potassium manganese chloride (KMnCl3) (space group Pnma) by r2SCAN -> max. atomic moment 4.41 μ_B, magnetization 0.00 T, min(E_non-FM) − EFM -58 meV per magnetic atom [measured: ordered moment = 4.6 μB (α, for Mn)]
Ag1 F4 Ni1 (space group I-4m2) by r²SCAN+U -> max. atomic moment 1.75 μ_B, magnetization 0.00 T
Al2 Mn2 Si1 (space group P4/nmm) by r2SCAN (remark: the magnetic order is undecided) -> max. atomic moment 2.56 μ_B, magnetization 0.84 T, spin polarization ratio at the Fermi energy (absolute value) 33 %, min(E_non-FM) − EFM 4 meV per magnetic atom
AgNiCl4 (space group P-1) by r²SCAN+rVV10 -> max. atomic moment 1.60 μ_B, magnetization 0.00 T, min(E_non-FM) − EFM -7 meV per magnetic atom
Cu4 O3 (space group I41/amd) by r²SCAN+rVV10 -> max. atomic moment 0.58 μ_B, magnetization 0.00 T, min(E_non-FM) − EFM -31 meV per magnetic atom [measured: ordered moment = 0.46 μB (single crystal, for Cu, single-crystal neutron diffraction)]
Fe1 O8 Rb1 S2 (space group C2/m) by r²SCAN+U -> max. atomic moment 4.06 μ_B, magnetization 0.00 T, min(E_non-FM) − EFM -9 meV per magnetic atom
Na7Fe2O6 (space group P21/m) by r2SCAN -> max. atomic moment 3.59 μ_B, magnetization 0.06 T, min(E_non-FM) − EFM -21 meV per magnetic atom
F6 K2 Ni1 Pd1 (space group Pmn21) by r²SCAN+U -> max. atomic moment 1.72 μ_B, magnetization 0.00 T
Cd1 F4 V1 (space group P21/c) by r²SCAN+U (remark: the magnetic order is undecided) -> max. atomic moment 2.28 μ_B, magnetization 0.42 T, min(E_non-FM) − EFM 0.0 meV per magnetic atom
MgVO3 (space group Pnma) by r2SCAN -> max. atomic moment 0.71 μ_B, magnetization 0.20 T, min(E_non-FM) − EFM 1 meV per magnetic atom
FeRh2O6 (space group P42/mnm) by r2SCAN -> max. atomic moment 1.43 μ_B, magnetization 0.03 T, spin polarization ratio at the Fermi energy (absolute value) 4 %, min(E_non-FM) − EFM 4.2 meV per magnetic atom
Co3 N1 Ni1 (space group Pm-3m) by r2SCAN -> max. atomic moment 1.61 μ_B, magnetization 1.31 T, spin polarization ratio at the Fermi energy (absolute value) 81 %
Ge1 Mn1 Te2 (space group R-3m) by PBE -> max. atomic moment 4.17 μ_B, magnetization 0.00 T, spin polarization ratio at the Fermi energy (absolute value) 0.0 %, min(E_non-FM) − EFM -62 meV per magnetic atom
UNi4C2 (space group P21/c) by r2SCAN -> max. atomic moment 1.11 μ_B, magnetization 0.19 T, spin polarization ratio at the Fermi energy (absolute value) 20 %, min(E_non-FM) − EFM 4 meV per magnetic atom
Co1 Fe1 Sb2 Zr2 (space group P-4m2) by r2SCAN -> max. atomic moment 1.73 μ_B, magnetization 0.00 T, spin polarization ratio at the Fermi energy (absolute value) 0.0 %, min(E_non-FM) − EFM -21 meV per magnetic atom
Ir1 Na1 O8 Ru3 (space group Cm) by r2SCAN -> max. atomic moment 0.89 μ_B, magnetization 0.00 T, spin polarization ratio at the Fermi energy (absolute value) 0.0 %, min(E_non-FM) − EFM -33.5 meV per magnetic atom
chromium ditelluride (CrTe2) (space group Fd-3m) by PBE -> max. atomic moment 2.76 μ_B, magnetization 0.37 T, spin polarization ratio at the Fermi energy (absolute value) 47 %, min(E_non-FM) − EFM 48 meV per magnetic atom [measured: CrTe2 (P-3m1): saturation moment per atom = 0.5667 μB]
Rb2CoO3 (space group Cmme) by HSE06 -> max. atomic moment 2.96 μ_B, magnetization 0.00 T, min(E_non-FM) − EFM -253 meV per magnetic atom
La3FeGe5 (space group C2/m) by r2SCAN -> max. atomic moment 2.71 μ_B, magnetization 0.14 T, spin polarization ratio at the Fermi energy (absolute value) 15 %, min(E_non-FM) − EFM 6 meV per magnetic atom
Ca1 Mn2 O6 Y1 (space group Pmn21) by r2SCAN -> max. atomic moment 2.98 μ_B, magnetization 0.76 T, spin polarization ratio at the Fermi energy (absolute value) 100 %, min(E_non-FM) − EFM 22 meV per magnetic atom
MnAg2Au2 (space group C2/m) by PBE -> max. atomic moment 4.04 μ_B, magnetization 0.56 T, spin polarization ratio at the Fermi energy (absolute value) 17 %, min(E_non-FM) − EFM 61 meV per magnetic atom
Cu1 Mg1 Ni3 O5 (space group C2/m) by r2SCAN -> max. atomic moment 1.60 μ_B, magnetization 0.00 T, min(E_non-FM) − EFM -148 meV per magnetic atom
NpV2PoO8 (space group Imm2) by r2SCAN -> max. atomic moment 3.04 μ_B, magnetization 0.34 T, min(E_non-FM) − EFM 31 meV per magnetic atom
Co1 Fe2 O6 Sn1 (space group R3) by r²SCAN+U -> max. atomic moment 3.94 μ_B, magnetization 0.32 T, min(E_non-FM) − EFM -119 meV per magnetic atom